At the PBE level, tetragonal Br2ClIIn2K2 (space group P4mm, tetragonal) (remark: without LO-TO splitting) shows a highest zone-center phonon frequency of 135 cm⁻¹. At the SevenNet-0 (machine-learned potential) level, tetragonal CoCuPtRu (space group P4mm, tetragonal) (remark: without LO-TO splitting) shows a highest zone-center phonon frequency of 275 cm⁻¹. At the PBEsol level, CsI (space group Fm-3m) (+1% biaxial strain in the (111) plane) (remark: without LO-TO splitting) shows a highest zone-center phonon frequency of 61 cm⁻¹. Measurements on unstrained CsI (Pm-3m) find a highest zone-centre phonon of 63.7 cm⁻¹ (give or take 1.7). At the PET-OMat-S (machine-learned potential) level, tetragonal Ba3Fe2O6 (space group I4/mmm, tetragonal) (remark: without LO-TO splitting) shows a highest zone-center phonon frequency of 576 cm⁻¹. According to PBEsol, B2 rubidium bromide (+2.25% uniaxial strain along [110]) (remark: without LO-TO splitting) has a highest zone-center phonon frequency of 81 cm⁻¹. Experiment gives RbBr (Fm-3m) a highest zone-centre phonon of 88 cm⁻¹ (film, far-infrared transmission). At the PBEsol level, monoclinic GeSi7 (space group Cm, monoclinic) (at 1 GPa) (remark: without LO-TO splitting) shows a highest zone-center phonon frequency of 506 cm⁻¹. According to PBE, TiO2 (space group P3121) (remark: without LO-TO splitting) has a highest zone-center phonon frequency of 953 cm⁻¹. Measurements on TiO2 (rutile, P42/mnm) find a highest zone-centre phonon of 826 cm⁻¹ (B2g, highest Raman-active mode). According to MACE-MPA-0 (machine-learned potential), cubic C4Hf3W (space group Pm-3m, cubic) (remark: without LO-TO splitting) has a highest zone-center phonon frequency of 612 cm⁻¹. According to PBE+D3, a sheet of BiSbTe3 (+1.5% biaxial strain in its plane) (remark: without LO-TO splitting) has a highest zone-center phonon frequency of 161 cm⁻¹. According to PET-MAD-S 1.6 (machine-learned potential), rutile stannic oxide (+2.4% shear strain between [100] and [001]) (remark: without LO-TO splitting) has a highest zone-center phonon frequency of 760 cm⁻¹. When unstrained SnO2 (P42/mnm) is measured, the highest zone-centre phonon is 781 cm⁻¹ (Raman). According to PBEsol, tetragonal GeSe2 (germanium(IV) selenide) (space group I-42d, tetragonal) (+3% uniaxial strain along [001]) (remark: without LO-TO splitting) has a highest zone-center phonon frequency of 280 cm⁻¹. According to LDA, a 2D sheet of GeTe (germanium monotelluride) (remark: without LO-TO splitting) has a highest zone-center phonon frequency of 195 cm⁻¹. According to non-SCC DFTB (tight binding), 3C-carborundum (space group F-43m, cubic) (+3% biaxial strain in the (001) plane) (remark: without LO-TO splitting) has a highest zone-center phonon frequency of 597 cm⁻¹. Experimentally, unstrained SiC (3C (zinc blende), F-43m) has a highest zone-centre phonon of 797.5 cm⁻¹ (292 K, FTIR reflectance). At the PET-OMAD-S (machine-learned potential) level, trigonal Sb2SiZn (space group P3m1, trigonal) (remark: without LO-TO splitting) shows a highest zone-center phonon frequency of 355 cm⁻¹. At the PBEsol level, trigonal CdMg5Se6 (space group P3m1, trigonal) (remark: without LO-TO splitting) shows a highest zone-center phonon frequency of 319 cm⁻¹. At the PBE level, CsScHf2O6 (space group P4/mmm) (remark: without LO-TO splitting) shows a highest zone-center phonon frequency of 838 cm⁻¹. At the MACE-MPA-0 (machine-learned potential) level, monoclinic Ge3Pt4Si (space group Pm, monoclinic) (remark: without LO-TO splitting) shows a highest zone-center phonon frequency of 338 cm⁻¹. According to PET-MAD-S 1.6 (machine-learned potential), rock-salt NaCl (space group Fm-3m) (+1% uniaxial strain along [001]) (remark: without LO-TO splitting) has a highest zone-center phonon frequency of 176 cm⁻¹. When NaCl (Fm-3m) is measured, the highest zone-centre phonon is 164 cm⁻¹ (film, far-infrared transmission). At the WC level, trigonal HgSeTe2Zn2 (space group P3m1, trigonal) (remark: without LO-TO splitting) shows a highest zone-center phonon frequency of 198 cm⁻¹. At the GFN1-xTB (tight binding) level, Sn2GeSi5 (space group Cm) (remark: without LO-TO splitting) shows a highest zone-center phonon frequency of 456 cm⁻¹. According to PET-OMat-S (machine-learned potential), monoclinic Al2S3 (aluminium sulphide) (space group Cc, monoclinic) (on the lattice of Ga2S3) (remark: without LO-TO splitting) has a highest zone-center phonon frequency of 489 cm⁻¹. According to PBEsol, rhombohedral Sb (space group R-3m) (at 1 GPa) (remark: without LO-TO splitting) has a highest zone-center phonon frequency of 137 cm⁻¹. When Sb (R-3m) at ambient pressure is measured, the highest zone-centre phonon is 150.8 cm⁻¹ (single crystal, 290 K, femtosecond pump-probe reflectivity). According to PBEsol, 4H diamond (C) (space group P63/mmc) (remark: without LO-TO splitting) has a highest zone-center phonon frequency of 1316 cm⁻¹. Experiment gives C (diamond, Fd-3m) a highest zone-centre phonon of 1332 cm⁻¹ (single crystal, Raman). At the PBEsol level, tetragonal N5Sc4Y (space group I4/m, tetragonal) (+1% biaxial strain in the (110) plane) (remark: without LO-TO splitting) shows a highest zone-center phonon frequency of 564 cm⁻¹. At the PBEsol level, tetragonal AsIn2Sb (space group P-4m2, tetragonal) (remark: without LO-TO splitting) shows a highest zone-center phonon frequency of 198 cm⁻¹. At the r²SCAN level, cubic TiSiO4 (titanium orthosilicate) (space group F-43m, cubic) (remark: without LO-TO splitting) shows a highest zone-center phonon frequency of 1094 cm⁻¹. At the PBE level, orthorhombic Ge2Si2Ti3V (space group Pmmm, orthorhombic) (at 12 GPa) (remark: without LO-TO splitting) shows a highest zone-center phonon frequency of 390 cm⁻¹. At the optB86b-vdW level, CsCl-type MgY (remark: without LO-TO splitting) shows a highest zone-center phonon frequency of 227 cm⁻¹. According to PET-MAD-S 1.6 (machine-learned potential), rhombohedral Al2GaIn2Sb5 (space group R3m, rhombohedral) (remark: without LO-TO splitting) has a highest zone-center phonon frequency of 317 cm⁻¹. According to MACE-MPA-0+D3(BJ) (machine-learned potential), orthorhombic AsGa2N3 (space group Imm2, orthorhombic) (on the lattice of InGa2N3) (remark: without LO-TO splitting) has a highest zone-center phonon frequency of 598 cm⁻¹. At the PBEsol level, Ni4TiSiO8 (space group F-43m) (on the lattice of Ni4TiGeO8) (remark: without LO-TO splitting) shows a highest zone-center phonon frequency of 725 cm⁻¹. According to r²SCAN, monoclinic C8Si7Sn (space group Pm, monoclinic) (+2.25% shear strain between [010] and [001]) (remark: without LO-TO splitting) has a highest zone-center phonon frequency of 927 cm⁻¹.